Simulation summary

| Crystal | Symmetry | System | measured | Method | Remark | Result |
|---|---|---|---|---|---|---|
| HgPbS | P3m1 | on the lattice of HgSnS | - | DFT-PBEsol | - | electronic DOS in a window of about ±0.2 eV centered on the Fermi energy 0.172 states/eV per atom; average band velocity magnitude at EF 6.822 10⁵ m/s |
| LaAsTe | P4/nmm | - | - | DFT-PBEsol | - | electronic DOS in a window of about ±0.2 eV centered on the Fermi energy 0.347 states/eV per atom |
| C1 In2 O1 | R3̄m | - | - | AM05 | - | electronic DOS in a window of about ±0.2 eV centered on the Fermi energy 0.122 states/eV per atom |
| Ag3 Cu1 Ti2 | P6̄m2 | (112̄0) in-plane biaxial strain of +0.75% | - | hybrid DFT (HSE06) | - | electronic DOS in a window of about ±0.2 eV centered on the Fermi energy 0.583 states/eV per atom; energy relative to the unstrained structure 1.206 meV atom⁻¹; ⟨σ∥⟩ (tension positive) 1.470 GPa |
| Cr3 Mo1 Nb2 | R3̄m | (0001) in-plane biaxial strain of -1% | - | AM05 | - | electronic DOS in a window of about ±0.2 eV centered on the Fermi energy 1.167 states/eV per atom |
| Fe1 In1 Ir1 Zr1 | F4̄3m | - | - | SOGGA | - | electronic DOS in a window of about ±0.2 eV centered on the Fermi energy 0.250 states/eV per atom; average band velocity magnitude at EF 2.415 10⁵ m/s |
| AlB2-type ScB2 | P6/mmm | -1.6% biaxial strain in the (0001) plane | - | DFT (r2SCAN) | - | electronic DOS in a window of about ±0.2 eV centered on the Fermi energy 0.285 states/eV per atom; average band velocity magnitude at EF 6.357 10⁵ m/s; energy relative to the unstrained structure 9.849 meV atom⁻¹; ⟨σ∥⟩ (tension positive) -9.148 GPa |
| L12 FePd₃ | Pm3̄m | - | ordered moment 2.86 μB (for Fe, ordered alloy, neutron diffraction) | DFT (r2SCAN) | - | electronic DOS in a window of about ±0.2 eV centered on the Fermi energy 0.545 states/eV per atom; spin polarization around the Fermi energy -49.16 %; maximum local spin moment 3.579 μ_B |
| Al1 Cu2 Mn1 | Fm3̄m | keeping the MnNi₂Al lattice | unstrained Al1 Cu2 Mn1 (Fm-3m): ordered moment 3.7 μB (for Mn, 77 K, neutron diffraction) | HISS | - | electronic DOS in a window of about ±0.2 eV centered on the Fermi energy 0.249 states/eV per atom; spin polarization around the Fermi energy -20.27 %; maximum local spin moment 4.253 μ_B |
| Ga2 Y1 Zn2 | I4/mmm | under 1.5 GPa pressure | - | hybrid DFT (HSE06) | - | electronic DOS in a window of about ±0.2 eV centered on the Fermi energy 0.165 states/eV per atom |
| P1 Sc2 | P4/nmm | keeping the Sc₂As lattice | - | BEEF-vdW | - | electronic DOS in a window of about ±0.2 eV centered on the Fermi energy 0.840 states/eV per atom |
| Ca2 Ga1 Sr1 | P4mm | - | - | DFT (r2SCAN) | - | electronic DOS in a window of about ±0.2 eV centered on the Fermi energy 0.754 states/eV per atom; average band velocity magnitude at EF 4.010 10⁵ m/s; Drude plasma energy ħω_p averaged over directions 3.579 eV; ωp (basal plane) 3.472 eV; c-axis unscreened plasma energy 3.785 eV; (ρλ)_avg over directions 19.23 10⁻¹⁶ Ω m² |
| Cu3 O4 Sr1 | Cmmm | - | - | PBEsol+SOC | - | electronic DOS in a window of about ±0.2 eV centered on the Fermi energy 0.326 states/eV per atom; maximum local spin moment 0.192 μ_B; max. abs. orbital moment on a single atom 0.010 μ_B |
| Cu1 Pd1 Ti6 | Pm3̄ | - | - | rev-vdW-DF2 | - | electronic DOS in a window of about ±0.2 eV centered on the Fermi energy 1.353 states/eV per atom |
| Ag2 Cu1 | I4/mmm | - | - | WC+SOC | - | electronic DOS in a window of about ±0.2 eV centered on the Fermi energy 0.288 states/eV per atom; average band velocity magnitude at EF 10.43 10⁵ m/s |
| Au1 La1 Sn1 | P6₃mc | - | - | DFT-PBEsol | doubtful: the average over energy may be far from the value at the Fermi level itself, and can even change the other way | electronic DOS in a window of about ±0.2 eV centered on the Fermi energy 0.217 states/eV per atom |
| Ag1 O4 Sr2 | I4/mmm | - | - | DFT (r2SCAN) | - | electronic DOS in a window of about ±0.2 eV centered on the Fermi energy 0.093 states/eV per atom |
| Zr3RhCu2Al3 | P-62m | - | - | hybrid DFT (HSE06) | - | electronic DOS in a window of about ±0.2 eV centered on the Fermi energy 0.508 states/eV per atom; polycrystalline shear modulus in the Voigt-Reuss-Hill approximation 68.38 GPa; E_VRH 175.7 GPa; elastic stiffness coefficient c11 213.6 GPa; elastic stiffness coefficient c12 90.29 GPa; elastic stiffness coefficient c13 107.7 GPa |
| Rh1 Ti3 | Pm3̄n | - | - | vdW-DF-C09 | - | electronic DOS in a window of about ±0.2 eV centered on the Fermi energy 1.465 states/eV per atom |
| Au2 B2 C1 La1 | I4/mmm | - | - | DFT (r2SCAN) | - | electronic DOS in a window of about ±0.2 eV centered on the Fermi energy 0.255 states/eV per atom |
| Si2 W2 Zr1 | P4/mbm | - | - | BEEF-vdW | - | electronic DOS in a window of about ±0.2 eV centered on the Fermi energy 0.645 states/eV per atom |
| epsilon-TaN | P6̄2m | (0001) in-plane biaxial strain of -0.8% | - | DFT-PBEsol | - | electronic DOS in a window of about ±0.2 eV centered on the Fermi energy 0.096 states/eV per atom; energy relative to the unstrained structure 3.231 meV atom⁻¹; ⟨σ∥⟩ (tension positive) -5.811 GPa |
| Ag2 Zn3 | P3̄m1 | - | - | DFT-PBEsol | - | electronic DOS in a window of about ±0.2 eV centered on the Fermi energy 0.346 states/eV per atom |
| A15 Ti₃Pd | - | - | - | BEEF-vdW | doubtful: the average over energy may be far from the value at the Fermi level itself, and can even change the other way | electronic DOS in a window of about ±0.2 eV centered on the Fermi energy 1.412 states/eV per atom |
| Ni4 Pt1 Zr1 | F4̄3m | under 7.5 GPa pressure | - | WC | - | electronic DOS in a window of about ±0.2 eV centered on the Fermi energy 1.024 states/eV per atom |
| A15 V₃Ga | - | - | - | vdW-DF3-opt1 | - | electronic DOS in a window of about ±0.2 eV centered on the Fermi energy 1.816 states/eV per atom |
| hcp Ag | P6₃/mmc | [0001], [112̄0] shear strain component = +6.75% | - | DFT-PBEsol | - | electronic DOS in a window of about ±0.2 eV centered on the Fermi energy 0.282 states/eV per atom; average band velocity magnitude at EF 13.03 10⁵ m/s; energy relative to the unstrained structure 5.910 meV atom⁻¹; shear stress 1.770 GPa |
| Pd1 Pt2 Se3 Te3 | R3 | - | - | r2SCAN+rVV10 | - | electronic DOS in a window of about ±0.2 eV centered on the Fermi energy 0.368 states/eV per atom |
| Ga2 Na2 S1 Te3 | P3m1 | - | - | HSE06+D3(BJ) | - | electronic DOS in a window of about ±0.2 eV centered on the Fermi energy 0.531 states/eV per atom |
| Al1 Rh1 | P4/mmm | - | - | MS0 | - | electronic DOS in a window of about ±0.2 eV centered on the Fermi energy 0.231 states/eV per atom; average band velocity magnitude at EF 5.544 10⁵ m/s |
| ScTiFe4 | F-43m | - | - | MS1 | doubtful | electronic DOS in a window of about ±0.2 eV centered on the Fermi energy 0.550 states/eV per atom; spin polarization around the Fermi energy -2.52 %; maximum local spin moment 2.157 μ_B |
| Au3 Cu5 | Cmmm | (001) in-plane biaxial strain of +2.4% | - | r2SCAN-L | - | electronic DOS in a window of about ±0.2 eV centered on the Fermi energy 0.270 states/eV per atom; energy relative to the unstrained structure 5.935 meV atom⁻¹; ⟨σ∥⟩ (tension positive) 1.976 GPa |